First-principles data

PET-OMat-S (machine-learned potential) gives ErZrTi₂P₂ in I4mm (remark: without LO-TO splitting) a highest phonon wavenumber at q = 0 (without LO–TO splitting) of 328 cm⁻¹. Measurements on unstrained ZnS (F-43m) find a highest zone-centre phonon of 276.9 cm⁻¹ (inelastic neutron scattering at room temperature). DFT-r2SCAN predicts that ZnS in P3m1 (+1.6% equibiaxial strain in (0001)) (remark: without LO-TO splitting) has a highest phonon wavenumber at q = 0 (without LO–TO splitting) of 336 cm⁻¹. HISS gives BaMgC₂O₆ in R-3 (remark: without LO-TO splitting) a highest phonon wavenumber at q = 0 (without LO–TO splitting) of 1543 cm⁻¹. SevenNet-l3i5 (machine-learned potential) gives Al₂TaNbS₈ in Immm (remark: without LO-TO splitting) a highest phonon wavenumber at q = 0 (without LO–TO splitting) of 448 cm⁻¹.